Within r²SCAN+rVV10, AlInSb2 (I-42d) (temperature: 300, grain: 30) is found to have a lattice contribution to the thermal conductivity at 300 K, maximized over direction (Boltzmann equation, r2SCAN functional) of 14.99 W/m-K, an average lattice thermal conductivity κL at 300 K without isotope scattering (Boltzmann transport equation, r2SCAN) of 14.58 W/m-K, a r2SCAN BTE 4ph share of heat-carrying phonon scattering at T = 300 K of 14.9 %, a phonon mean free path at 50% cumulative lattice thermal conductivity at 300 K (BTE, r2SCAN) of 599.0 nm, a r2SCAN-BTE κl ∥ a at 300 K of 14.99 W/m-K and a b-axis lattice thermal conductivity at 300 K from the Boltzmann transport equation with r2SCAN of 14.99 W/m-K.

Mo2Ga3S7 (P-6) (temperature: 300) was studied in r²SCAN+rVV10, where its lattice contribution to the thermal conductivity at 300 K, maximized over direction (Boltzmann equation, r2SCAN functional) equals 49.25 W/m-K, its average lattice thermal conductivity κL at 300 K without isotope scattering (Boltzmann transport equation, r2SCAN) equals 36.63 W/m-K, its r2SCAN BTE 4ph share of heat-carrying phonon scattering at T = 300 K equals 7.1 %, its phonon mean free path at 50% cumulative lattice thermal conductivity at 300 K (BTE, r2SCAN) equals 136.0 nm, its r2SCAN-BTE κl ∥ a at 300 K equals 49.25 W/m-K and its b-axis lattice thermal conductivity at 300 K from the Boltzmann transport equation with r2SCAN equals 49.25 W/m-K.

CdTlRbSe3 (Cc) (temperature: 300) was studied in r²SCAN+rVV10, where its lattice contribution to the thermal conductivity at 300 K, maximized over direction (Boltzmann equation, r2SCAN functional) equals 0.43 W/m-K, its average lattice thermal conductivity κL at 300 K without isotope scattering (Boltzmann transport equation, r2SCAN) equals 0.37 W/m-K, its r2SCAN BTE 4ph share of heat-carrying phonon scattering at T = 300 K equals 20.1 %, its phonon mean free path at 50% cumulative lattice thermal conductivity at 300 K (BTE, r2SCAN) equals 17.6 nm, its r2SCAN-BTE κl ∥ a at 300 K equals 0.42 W/m-K and its b-axis lattice thermal conductivity at 300 K from the Boltzmann transport equation with r2SCAN equals 0.43 W/m-K.

Mo2Te3Se (P63/mmc) (temperature: 300) was studied in r²SCAN+rVV10, where its lattice contribution to the thermal conductivity at 300 K, maximized over direction (Boltzmann equation, r2SCAN functional) equals 22.23 W/m-K, its average lattice thermal conductivity κL at 300 K without isotope scattering (Boltzmann transport equation, r2SCAN) equals 16.14 W/m-K, its r2SCAN BTE 4ph share of heat-carrying phonon scattering at T = 300 K equals 2.8 %, its phonon mean free path at 50% cumulative lattice thermal conductivity at 300 K (BTE, r2SCAN) equals 145.6 nm, its r2SCAN-BTE κl ∥ a at 300 K equals 22.23 W/m-K and its b-axis lattice thermal conductivity at 300 K from the Boltzmann transport equation with r2SCAN equals 22.23 W/m-K.

Within DFT-r2SCAN, Ca2AuP (P21/m) (temperature: 300) is found to have a lattice contribution to the thermal conductivity at 300 K, maximized over direction (Boltzmann equation, r2SCAN functional) of 2.63 W/m-K, an average lattice thermal conductivity κL at 300 K without isotope scattering (Boltzmann transport equation, r2SCAN) of 2.46 W/m-K, a r2SCAN BTE 4ph share of heat-carrying phonon scattering at T = 300 K of 9.0 %, a phonon mean free path at 50% cumulative lattice thermal conductivity at 300 K (BTE, r2SCAN) of 38.8 nm, a r2SCAN-BTE κl ∥ a at 300 K of 2.41 W/m-K and a b-axis lattice thermal conductivity at 300 K from the Boltzmann transport equation with r2SCAN of 2.63 W/m-K.

Within r²SCAN+rVV10, SnGeSeS (Pmc21) (temperature: 300) is found to have a lattice contribution to the thermal conductivity at 300 K, maximized over direction (Boltzmann equation, r2SCAN functional) of 3.98 W/m-K, an average lattice thermal conductivity κL at 300 K without isotope scattering (Boltzmann transport equation, r2SCAN) of 2.23 W/m-K, a r2SCAN BTE 4ph share of heat-carrying phonon scattering at T = 300 K of 12.2 %, a phonon mean free path at 50% cumulative lattice thermal conductivity at 300 K (BTE, r2SCAN) of 12.8 nm, a r2SCAN-BTE κl ∥ a at 300 K of 3.98 W/m-K and a b-axis lattice thermal conductivity at 300 K from the Boltzmann transport equation with r2SCAN of 1.43 W/m-K.

IrPS (P213) (temperature: 300) was studied in DFT-r2SCAN, where its lattice contribution to the thermal conductivity at 300 K, maximized over direction (Boltzmann equation, r2SCAN functional) equals 50.62 W/m-K, its average lattice thermal conductivity κL at 300 K without isotope scattering (Boltzmann transport equation, r2SCAN) equals 51.68 W/m-K, its r2SCAN BTE 4ph share of heat-carrying phonon scattering at T = 300 K equals 2.1 %, its phonon mean free path at 50% cumulative lattice thermal conductivity at 300 K (BTE, r2SCAN) equals 246.7 nm, its r2SCAN-BTE κl ∥ a at 300 K equals 50.62 W/m-K and its b-axis lattice thermal conductivity at 300 K from the Boltzmann transport equation with r2SCAN equals 50.62 W/m-K.

zirconium oxysulfide (P213) (temperature: 300) was studied in DFT-r2SCAN, where its lattice contribution to the thermal conductivity at 300 K, maximized over direction (Boltzmann equation, r2SCAN functional) equals 9.27 W/m-K, its average lattice thermal conductivity κL at 300 K without isotope scattering (Boltzmann transport equation, r2SCAN) equals 9.52 W/m-K, its r2SCAN BTE 4ph share of heat-carrying phonon scattering at T = 300 K equals 2.8 %, its phonon mean free path at 50% cumulative lattice thermal conductivity at 300 K (BTE, r2SCAN) equals 35.9 nm, its r2SCAN-BTE κl ∥ a at 300 K equals 9.27 W/m-K and its b-axis lattice thermal conductivity at 300 K from the Boltzmann transport equation with r2SCAN equals 9.27 W/m-K.

Within DFT-r2SCAN, YTa3S6 (P6322) (temperature: 300) is found to have a lattice contribution to the thermal conductivity at 300 K, maximized over direction (Boltzmann equation, r2SCAN functional) of 19.24 W/m-K, an average lattice thermal conductivity κL at 300 K without isotope scattering (Boltzmann transport equation, r2SCAN) of 15.10 W/m-K, a r2SCAN BTE 4ph share of heat-carrying phonon scattering at T = 300 K of 3.9 %, a phonon mean free path at 50% cumulative lattice thermal conductivity at 300 K (BTE, r2SCAN) of 110.7 nm, a r2SCAN-BTE κl ∥ a at 300 K of 19.24 W/m-K and a b-axis lattice thermal conductivity at 300 K from the Boltzmann transport equation with r2SCAN of 19.24 W/m-K.

Within DFT-r2SCAN, BaTa2Se4 (Pbcm) (temperature: 300) is found to have a lattice contribution to the thermal conductivity at 300 K, maximized over direction (Boltzmann equation, r2SCAN functional) of 5.19 W/m-K, an average lattice thermal conductivity κL at 300 K without isotope scattering (Boltzmann transport equation, r2SCAN) of 3.89 W/m-K, a r2SCAN BTE 4ph share of heat-carrying phonon scattering at T = 300 K of 3.9 %, a phonon mean free path at 50% cumulative lattice thermal conductivity at 300 K (BTE, r2SCAN) of 48.2 nm, a r2SCAN-BTE κl ∥ a at 300 K of 5.19 W/m-K and a b-axis lattice thermal conductivity at 300 K from the Boltzmann transport equation with r2SCAN of 1.88 W/m-K.

Al2BeS4 (Fd-3m) (temperature: 300) was studied in DFT-r2SCAN, where its lattice contribution to the thermal conductivity at 300 K, maximized over direction (Boltzmann equation, r2SCAN functional) equals 14.25 W/m-K, its average lattice thermal conductivity κL at 300 K without isotope scattering (Boltzmann transport equation, r2SCAN) equals 14.44 W/m-K, its r2SCAN BTE 4ph share of heat-carrying phonon scattering at T = 300 K equals 4.0 %, its phonon mean free path at 50% cumulative lattice thermal conductivity at 300 K (BTE, r2SCAN) equals 49.5 nm, its r2SCAN-BTE κl ∥ a at 300 K equals 14.25 W/m-K and its b-axis lattice thermal conductivity at 300 K from the Boltzmann transport equation with r2SCAN equals 14.25 W/m-K.

Within r²SCAN+rVV10, Ga2SiTe (I-42d) (temperature: 300) is found to have a lattice contribution to the thermal conductivity at 300 K, maximized over direction (Boltzmann equation, r2SCAN functional) of 12.71 W/m-K, an average lattice thermal conductivity κL at 300 K without isotope scattering (Boltzmann transport equation, r2SCAN) of 12.57 W/m-K, a r2SCAN BTE 4ph share of heat-carrying phonon scattering at T = 300 K of 10.3 %, a phonon mean free path at 50% cumulative lattice thermal conductivity at 300 K (BTE, r2SCAN) of 158.6 nm, a r2SCAN-BTE κl ∥ a at 300 K of 12.71 W/m-K and a b-axis lattice thermal conductivity at 300 K from the Boltzmann transport equation with r2SCAN of 12.71 W/m-K.

Within r²SCAN+rVV10, Pt2Pr2O7 pyrochlore (temperature: 300) is found to have a lattice contribution to the thermal conductivity at 300 K, maximized over direction (Boltzmann equation, r2SCAN functional) of 15.67 W/m-K, an average lattice thermal conductivity κL at 300 K without isotope scattering (Boltzmann transport equation, r2SCAN) of 15.71 W/m-K, a r2SCAN BTE 4ph share of heat-carrying phonon scattering at T = 300 K of 6.0 %, a phonon mean free path at 50% cumulative lattice thermal conductivity at 300 K (BTE, r2SCAN) of 179.2 nm, a r2SCAN-BTE κl ∥ a at 300 K of 15.67 W/m-K and a b-axis lattice thermal conductivity at 300 K from the Boltzmann transport equation with r2SCAN of 15.67 W/m-K.

Within r²SCAN+rVV10, Al6Sb4Te3 (Imm2) is found to have a lattice contribution to the thermal conductivity at 300 K, maximized over direction (Boltzmann equation, r2SCAN functional) of 13.33 W/m-K.

Ta2Ti2O9 (Pmmn) (temperature: 300) was studied in DFT-r2SCAN, where its lattice contribution to the thermal conductivity at 300 K, maximized over direction (Boltzmann equation, r2SCAN functional) equals 9.03 W/m-K, its average lattice thermal conductivity κL at 300 K without isotope scattering (Boltzmann transport equation, r2SCAN) equals 5.72 W/m-K, its r2SCAN BTE 4ph share of heat-carrying phonon scattering at T = 300 K equals 8.3 %, its phonon mean free path at 50% cumulative lattice thermal conductivity at 300 K (BTE, r2SCAN) equals 33.6 nm, its r2SCAN-BTE κl ∥ a at 300 K equals 2.91 W/m-K and its b-axis lattice thermal conductivity at 300 K from the Boltzmann transport equation with r2SCAN equals 9.03 W/m-K.

Within r²SCAN+rVV10, Sn21Au21Pt4Sc25Sb4 (R3m) is found to have a lattice contribution to the thermal conductivity at 300 K, maximized over direction (Boltzmann equation, r2SCAN functional) of 8.83 W/m-K.

Within r²SCAN+rVV10, CuTlSe4 (P21/c) is found to have a lattice contribution to the thermal conductivity at 300 K, maximized over direction (Boltzmann equation, r2SCAN functional) of 0.54 W/m-K.

Measurements on Bi2SeS2 (Pnma) find a thermal conductivity of 0.72 W/(m K) (polycrystal, 98% dense, 295 K, less the electrons' part, laser flash). Within r²SCAN+rVV10, Bi2SeS2 (R-3m) (temperature: 300) is found to have a lattice contribution to the thermal conductivity at 300 K, maximized over direction (Boltzmann equation, r2SCAN functional) of 3.18 W/m-K, an average lattice thermal conductivity κL at 300 K without isotope scattering (Boltzmann transport equation, r2SCAN) of 2.42 W/m-K, a r2SCAN BTE 4ph share of heat-carrying phonon scattering at T = 300 K of 8.8 %, a phonon mean free path at 50% cumulative lattice thermal conductivity at 300 K (BTE, r2SCAN) of 30.8 nm, a r2SCAN-BTE κl ∥ a at 300 K of 3.18 W/m-K and a b-axis lattice thermal conductivity at 300 K from the Boltzmann transport equation with r2SCAN of 3.18 W/m-K.

Within r²SCAN+rVV10, zincblende magnesium selenide (temperature: 300) is found to have a lattice contribution to the thermal conductivity at 300 K, maximized over direction (Boltzmann equation, r2SCAN functional) of 25.37 W/m-K, an average lattice thermal conductivity κL at 300 K without isotope scattering (Boltzmann transport equation, r2SCAN) of 27.91 W/m-K, a r2SCAN BTE 4ph share of heat-carrying phonon scattering at T = 300 K of 16.4 %, a phonon mean free path at 50% cumulative lattice thermal conductivity at 300 K (BTE, r2SCAN) of 84.4 nm, a r2SCAN-BTE κl ∥ a at 300 K of 25.37 W/m-K and a b-axis lattice thermal conductivity at 300 K from the Boltzmann transport equation with r2SCAN of 25.37 W/m-K.

Within DFT-r2SCAN, AlBO3 (C2/m) (temperature: 300) is found to have a lattice contribution to the thermal conductivity at 300 K, maximized over direction (Boltzmann equation, r2SCAN functional) of 56.27 W/m-K, an average lattice thermal conductivity κL at 300 K without isotope scattering (Boltzmann transport equation, r2SCAN) of 45.36 W/m-K, a r2SCAN BTE 4ph share of heat-carrying phonon scattering at T = 300 K of 4.0 %, a phonon mean free path at 50% cumulative lattice thermal conductivity at 300 K (BTE, r2SCAN) of 66.0 nm, a r2SCAN-BTE κl ∥ a at 300 K of 24.32 W/m-K and a b-axis lattice thermal conductivity at 300 K from the Boltzmann transport equation with r2SCAN of 56.27 W/m-K.

BiLaTeO6 (P212121) (temperature: 300) was studied in DFT-r2SCAN, where its lattice contribution to the thermal conductivity at 300 K, maximized over direction (Boltzmann equation, r2SCAN functional) equals 1.45 W/m-K, its average lattice thermal conductivity κL at 300 K without isotope scattering (Boltzmann transport equation, r2SCAN) equals 1.38 W/m-K, its r2SCAN BTE 4ph share of heat-carrying phonon scattering at T = 300 K equals 9.0 %, its phonon mean free path at 50% cumulative lattice thermal conductivity at 300 K (BTE, r2SCAN) equals 26.9 nm, its r2SCAN-BTE κl ∥ a at 300 K equals 1.41 W/m-K and its b-axis lattice thermal conductivity at 300 K from the Boltzmann transport equation with r2SCAN equals 1.28 W/m-K.

Measurements on In0.5Ga0.5As (alloy, F-43m) find a thermal conductivity of 0.05 W/(cm K) (polycrystal, lattice part, minimum of the alloy series). CuAu-I ordered GaInAs2 (temperature: 300) was studied in r²SCAN+rVV10, where its lattice contribution to the thermal conductivity at 300 K, maximized over direction (Boltzmann equation, r2SCAN functional) equals 21.43 W/m-K, its average lattice thermal conductivity κL at 300 K without isotope scattering (Boltzmann transport equation, r2SCAN) equals 20.61 W/m-K, its r2SCAN BTE 4ph share of heat-carrying phonon scattering at T = 300 K equals 12.6 %, its phonon mean free path at 50% cumulative lattice thermal conductivity at 300 K (BTE, r2SCAN) equals 218.7 nm, its r2SCAN-BTE κl ∥ a at 300 K equals 21.43 W/m-K and its b-axis lattice thermal conductivity at 300 K from the Boltzmann transport equation with r2SCAN equals 21.43 W/m-K.

Within DFT-r2SCAN, tungsten trioxide (P6) (temperature: 300) is found to have a lattice contribution to the thermal conductivity at 300 K, maximized over direction (Boltzmann equation, r2SCAN functional) of 6.62 W/m-K, an average lattice thermal conductivity κL at 300 K without isotope scattering (Boltzmann transport equation, r2SCAN) of 3.29 W/m-K, a r2SCAN BTE 4ph share of heat-carrying phonon scattering at T = 300 K of 7.8 %, a phonon mean free path at 50% cumulative lattice thermal conductivity at 300 K (BTE, r2SCAN) of 6.3 nm, a r2SCAN-BTE κl ∥ a at 300 K of 1.53 W/m-K and a b-axis lattice thermal conductivity at 300 K from the Boltzmann transport equation with r2SCAN of 1.53 W/m-K.

Experiment gives ZnS (wurtzite, P63mc) a thermal conductivity of 27 W/(m K) (in the basal plane). Within DFT-r2SCAN, ZnS (P42/mnm) (temperature: 300) is found to have a lattice contribution to the thermal conductivity at 300 K, maximized over direction (Boltzmann equation, r2SCAN functional) of 20.39 W/m-K, an average lattice thermal conductivity κL at 300 K without isotope scattering (Boltzmann transport equation, r2SCAN) of 17.61 W/m-K, a r2SCAN BTE 4ph share of heat-carrying phonon scattering at T = 300 K of 16.7 %, a phonon mean free path at 50% cumulative lattice thermal conductivity at 300 K (BTE, r2SCAN) of 213.5 nm, a r2SCAN-BTE κl ∥ a at 300 K of 14.92 W/m-K and a b-axis lattice thermal conductivity at 300 K from the Boltzmann transport equation with r2SCAN of 14.92 W/m-K.